Calculated properties

| crystal | space group | case | lab value | functional | remark | result |
|---|---|---|---|---|---|---|
| BaScAgSe₃ | Cmcm | - | - | r²SCAN | - | atomic volume 25.6 Å^3/atom |
| rhombohedral BaTiO₃ | - | - | bulk modulus 124 GPa (rhombohedral perovskite, 175 K, high-pressure neutron powder diffraction) | PBEsol | - | K0 124 GPa |
| LiNbO₂ | P6₃/mmc | +2.4% biaxial strain in the (11-20) plane | - | r²SCAN | - | strain-induced change in total energy 11.36 meV atom⁻¹; mean in-plane stress σ∥ (positive = tensile) 7.998 GPa |
| In₃Ga₂P₃As₂ | R3m | - | - | r²SCAN | - | K0 68 GPa |
| In₂Ga₂Sb₃As | P3m1 | - | - | r²SCAN | - | lowest q = 0 optical phonon frequency ν_opt (minus sign if imaginary) 31.65 cm-1 |
| Nb₂CrMn | Fm3̄m | +1% uniaxial strain along [001] | - | PET-OMat-S (machine-learned potential) | without LO-TO splitting | maximum zone-center phonon frequency (no LO-TO splitting) 252 cm-1 |
| Bi₆S₂Se₂Te₅ | C2/m | - | - | HSE06+D3(BJ) | - | calculated bandgap 0.94 eV |
| chalcopyrite AgAlSe₂ | - | - | - | PET-OMAD-S (machine-learned potential) | - | mean κ_lat (T = 300 K) 0.803 W/m-K; κL perpendicular to c at room temperature 0.818 W/m-K; c-axis κ_lat at room temperature 0.774 W/m-K; average κL at room temperature (isotopically pure) 0.806 W/m-K |